Simulation summary

HSE06@PBE run on ordered AlAs0.75Sb0.25 [Cm], ε_biaxial = +1.2%, strain plane (10-10) in the ordered-cell basis finished: calculated widest band gap in the vicinity of the Fermi level = 1.108 eV, calculated energy of the lowest unoccupied state relative to the highest occupied state = 1.108 eV
PBEsol run on W2CoAl5 intermetallic [P4/mmm], Ga_{Al} defect (next to 8 Al and 4 W), substituted fraction x = 1/20 finished: D(E) averaged from about 0.4 eV below to about 0.4 eV above EF = 0.488 states/eV per atom, spin polarization near EF = -41.26 %, total spin magnetic moment of the cell = 6.427 μ_B, highest spin magnetic moment among all atomic sites = 1.254 μ_B
PBEsol run on MoRu intermetallic [P-6m2], (11-20) surface, film 5.5 angstroms in thickness finished: surface energy γ = 3.0 J m-2
r2SCAN run on gallium sulfide (Ga2S3) [R-3], (11-20) surface, film 9.3 angstroms in thickness (remark: doubtful: the cells may differ in a second way, such as a distortion that only some of them made, so their differences needn't come from the stated change) finished: CBM depth below vacuum = 5.1 eV
LDA run on Hf2Se3Te [P3m1], neutral Se-on-Te antisite, 24-atom cell finished: D(E) averaged from about 0.4 eV below to about 0.4 eV above EF = 0.158 states/eV per atom
WC run on rutile F2Zn(110) surface, film 10.0 angstroms in thickness finished: VBM depth below vacuum = 8.3 eV
PBEsol run on vanadium tungsten chromium nitride (VWCrN3) [P3m1] finished: D(E) averaged from about 0.4 eV below to about 0.4 eV above EF = 0.608 states/eV per atom
LDA run on ordered WS0.5Se1.5 [C2/m], two-dimensional crystal, 2 monolayers finished: CBM depth below vacuum = 4.3 eV
optB88-vdW run on niobium silicide (NbSi2) [P3_112], Mo_{Nb} defect, substituted fraction x = 1/9 finished: D(E) averaged from about 0.4 eV below to about 0.4 eV above EF = 0.314 states/eV per atom
PBEsol run on PtSSe, two-dimensional crystal finished: D(E) averaged from about 0.4 eV below to about 0.4 eV above EF = 0.005 states/eV per atom
PBEsol run on GeS, Sb_{Ge} defect in a sheet, with 5.56% antimony (remark: doubtful) finished: work function Φ = 3.4 eV
PBEsol run on CSTl2V [P-6m2] finished: lowest ω_opt(Γ) (< 0 if imaginary) = 34.66 cm⁻¹
PBEsol+U run on rubidium manganese chloride (Rb3Mn2Cl7) [I4/mmm], O_{Cl} defect (site 3 of 3), with 14.3% oxygen finished: total spin magnetic moment of the cell = 9 μ_B, highest spin magnetic moment among all atomic sites = 4.335 μ_B
PBEsol run on iron silicide (FeSi) [P6_3/mmc], (10-10) surface, film 4.8 angstroms in thickness finished: work function Φ = 4.7 eV
PBE run on titanium vanadium oxide (TiVO4) [Cmmm] finished: D(E) averaged from about 0.2 eV below to about 0.2 eV above EF = 0.462 states/eV per atom, spin polarization near EF = 99.71 %, highest spin magnetic moment among all atomic sites = 0.912 μ_B
r2SCAN+rVV10 run on IrRh2Co3 [P1] finished: D(E) averaged from about 0.4 eV below to about 0.4 eV above EF = 0.943 states/eV per atom, spin polarization near EF = -26.62 %, highest spin magnetic moment among all atomic sites = 2.165 μ_B
HSE06@PBE run on YAlO3 [R3], neutral Al-on-Y antisite (site 1 of 2), 40-atom cell finished: calculated widest band gap in the vicinity of the Fermi level = 5.584 eV, calculated energy of the lowest unoccupied state relative to the highest occupied state = 5.584 eV
PBE run on Ti4C3N [R-3m] finished: length of lattice vector a = 3.050 Å, c lattice constant = 29.86 Å
PBEsol run on ordered Sn0.5Ge0.5 [I-4m2], biaxially strained by +1.5% in the (001) plane finished: length of lattice vector a = 4.385 Å, c lattice constant = 6.031 Å
r2SCAN run on MoGeSi [I4mm], Sn substituting for Ge, 1 in 9 finished: D(E) averaged from about 0.4 eV below to about 0.4 eV above EF = 0.151 states/eV per atom
r2SCAN+D4 run on ordered Mg0.5Zn0.5O [P3m1], F_{O} defect (site 2 of 6), with 16.7% fluorine finished: calculated widest band gap in the vicinity of the Fermi level = 0.652 eV, calculated energy of the lowest unoccupied state relative to the highest occupied state = 0.000 eV [observed: Mg0.5Zn0.5O (alloy, P63mc): band gap 4.5 eV (film)]
r2SCAN run on titanium tantalum carbide (TiTaC) [P3m1], (11-20) surface, film 10.7 angstroms in thickness finished: surface energy γ = 3.2 J m-2
PBE run on LiPt intermetallic [P-6m2], (11-20) surface, film 8.3 angstroms in thickness finished: surface energy γ = 1.5 J m-2
PBE run on titanium niobium silicide (TiNbSi4) [Amm2], (010) surface, film 3.6 angstroms in thickness finished: surface energy γ = 2.0 J m-2